crystal; symmetry; case; experiment; theory; remark; volume per atom [A^3/atom]
orthorhombic Ag3NbS2Te2; Cmm2, #35; -; -; DFT (PBEsol); -; 28.3
monoclinic Ti4Co7Ni; P2/m, #10; -; -; DFT (PBEsol); -; 11.8
tetragonal Ir4PdPt3; I4/mmm, #139; -; -; HSEsol; -; 14.2
orthorhombic Cs2CdS2; Ibam, #72; (010) plane strained biaxially by -0.8%; -; MS1; -; 35.8
A15 Nb3Sn; -; -; volume 18.33 Å³/atom (diffraction); MACE-MPA-0 (machine-learned potential); -; 19.0
trigonal MgHg2Zn3Te6; P3m1, #156; -; -; DFT (PBEsol); -; 31.0
orthorhombic Rb2CuBr3Cl; Amm2, #38; -; -; MACE-MPA-0 (machine-learned potential); not the ground state; 39.2
stannite Cu2HgSiTe4; I-42m; +3% biaxial strain in the (110) plane; -; HISS+SOC; -; 29.0
tetragonal HfAu; P4/nmm, #129; -; -; DFT-LDA; -; 18.1
trigonal BTe; P-3m1, #164; -; -; PBEsol+D3(BJ); -; 19.3
trigonal ordered Ga0.5Al0.5Te0.5S0.5; P3m1, #156; (0001) plane strained biaxially by -2.4%; -; rev-vdW-DF2; -; 25.6
monoclinic LiHgBr3; C2/m, #12; (001) plane strained biaxially by +1%; -; CHGNet 0.3.0+D3(BJ) (machine-learned potential); -; 28.7
cubic Na8SeO3; Pm-3m, #221; -; -; DFT (PBEsol); -; 16.9
Cu2HgSiSeS2Te; Cm; -1% uniaxial strain along [100]; -; HSE06 hybrid DFT; -; 22.4
orthorhombic ScGe; Cmcm, #63; (001) plane strained biaxially by +1.6%; -; DFT (PBEsol); -; 19.0
rhombohedral Ga5Al2P3Sb4; R3m, #160; at a pressure of 4.5 GPa; -; PBE0; -; 23.6
perovskite KMgF3; Pm-3m; -; volume 12.70 Å³/atom (diffraction); r2SCAN meta-GGA; -; 12.5
orthorhombic ordered LaTa0.5Nb1.5Au2; C222, #21; -; -; PET-OMat-S (machine-learned potential); -; 22.2
tetragonal YHfSb; I4/mmm, #139; -; -; SevenNet-0 (machine-learned potential); -; 25.1
hexagonal PtGa; P63/mmc, #194; -; -; DFT (PBEsol); -; 16.7
hexagonal CsRbNaP; P63mc, #186; -; -; AM05; -; 36.3
monoclinic InSiTe2S; C2, #5; at a pressure of 1 GPa; -; PET-OMat-S+D3(BJ) (machine-learned potential); -; 26.6
Ca3Y2ScPt6; C2; -; -; HSE06 hybrid DFT; -; 21.9
monoclinic Cd3SbBr2Cl; Pm, #6; -; -; HSE06 hybrid DFT; -; 38.8
SrBi2O4; C2/m; +1.5% biaxial strain in the (100) plane; -; r2SCAN+D3(BJ)-ATM; -; 18.6
hexagonal AgAuAl2O4; P-6m2, #187; uniaxially strained by +2% along [0001]; -; DFT (PBEsol); -; 11.1
half-Heusler ZrIrAs; -; -; -; SCAN; -; 18.7
tetragonal Hf2GaBi3; P-4m2, #115; (001) plane strained biaxially by -1.5%; -; HSE06 hybrid DFT; -; 23.4
orthorhombic MnCo2Sn3; Cmmm, #65; (100) plane strained biaxially by +2%; -; HSE06 hybrid DFT; doubtful: it relaxed to a cell whose proportions differ from the given one's by over 8%; 20.2
monoclinic Ca2Ni2Ga; C2/m, #12; -; -; PET-OMat-S (machine-learned potential); -; 19.5
orthorhombic Sc4As3S; Cmmm, #65; (001) plane strained biaxially by -1%; -; DFT-LDA; -; 18.4
tetragonal Li2BeGeSe4; I-4, #82; -; -; TM; -; 21.1